Within DFT-LDA, CePd2Ge2 [#139] (remark: doubtful: the run may have ended in a false, metastable or unconverged electronic or spin state) is found to have a density of states within about 0.4 eV of the Fermi level of 2.369 states/eV per atom and a largest spin moment on one atom of 0.000 μB. Experiment gives it an ordered moment of 0.85 μB (ThCr2Si2-type tetragonal, powder, for Ce, 1.8 K, neutron diffraction).

Within GGA-PBEsol, a (110)-oriented Ta5W4Cu surface [#123] (4.5-Å-thick slab) is found to have a density of states within about 0.2 eV of the Fermi level of 1.128 states/eV per atom.

Within TASK, the (101) surface of Co2ZnAl3 [P4/mmm] (10.9 Å film) (remark: doubtful) is found to have a work function of 3.86 eV.

La3CePt16In4 [#215] was studied in r2SCAN+rVV10, where its volume equals 18.6 Å³ per atom.

a (110)-oriented Sc3Te2Se2 surface [#12] (3.7-Å-thick slab) was studied in GGA-PBEsol, where its surface energy equals 0.70 J/m².

Within MACE-MPA-0 (machine-learned potential), a neutral N vacancy (site 4 of 5) in Ga3Al3N5P [#6] (24-atom supercell, elemental reference states) is found to have a formation energy of 3.03 eV.

Mn3CoNi4Al8 [I4/mmm] was studied in GGA-PBEsol, where its formation energy equals -0.50 eV per atom.

Within HSE, a (100)-oriented Al5P3As2 surface [#5] (17.6-Å-thick slab) (remark: doubtful: it includes the strain energy of another functional's geometry) is found to have a surface energy of 1.58 J/m².